optB88-vdW run on As4SeS3Cl4 in Cm, No. 8 finished: average electron effective mass = 0.51 mₑ
DFT-PBEsol run on MgZn2SSe2 in I-4m2, No. 119 finished: B0 = 63 GPa
DFT-PBEsol run on Na3As-type Na3P finished: cell parameter a = 4.928 Å, lattice parameter c = 8.779 Å, crystal density = 1.798 g/cc, average nearest-neighbor distance ⟨dNN⟩ = 2.870 Å; vs observed: a = 4.99, c = 8.82 Å (DO18), density 1.74 g/cm³ (hexagonal, calculated density)
DFT (LDA) run on tetragonal SiS2 in I-42d, No. 122, ε_biax = +1.6% in the (110) plane finished: mean atomic volume = 20.8 Å^3/atom; vs observed: unstrained SiS2 (I-42d): volume 21.34 Å³/atom (diffraction)
TPSS run on Au2HgGeTe4 in I-42m, No. 121, with the lattice vectors of Au2HgSiTe4 finished: near-Fermi-level density of states (DOS, window half-width ≈ 0.2 eV) = 0.124 states/eV per atom
optB88-vdW run on Cs2LaAgI6 in P-3m1, No. 164 finished: mean atomic volume = 44.1 Å^3/atom
DFT-r2SCAN run on Pb2MgSnTe4 in R3m, +2% biaxial strain in the (11-20) plane, other dimensions held finished: softest optical mode frequency at q = 0 (negative if unstable) = 27.49 cm-1
DFT-PBEsol run on Mo3Cu2 in I4/mmm (remark: without LO-TO splitting) finished: highest optical phonon frequency at Γ = 243 cm-1
vdW-DF-C09 run on CdNi in R-3m, No. 166 finished: near-Fermi-level density of states (DOS, window half-width ≈ 0.2 eV) = 0.890 states/eV per atom
r2SCAN+SOC run on In4AlGaP2As4 in Cm, No. 8 finished: calculated VBM–CBM gap = 0.54 eV
DFT-r2SCAN run on CuSc2O in R3m, No. 160, (0001) biaxial strain, ε∥ = +3%, ε⊥ = 0 finished: near-Fermi-level density of states (DOS, window half-width ≈ 0.2 eV) = 0.675 states/eV per atom, mean magnitude of the group velocity on the Fermi surface = 2.295 10⁵ m/s, strain energy per atom = 20.49 meV atom⁻¹, avg. in-plane stress (+ = tension) = 6.998 GPa
DFT-HSE06 run on TiAuZnGa in Pmmm, No. 47 finished: mean atomic volume = 15.8 Å^3/atom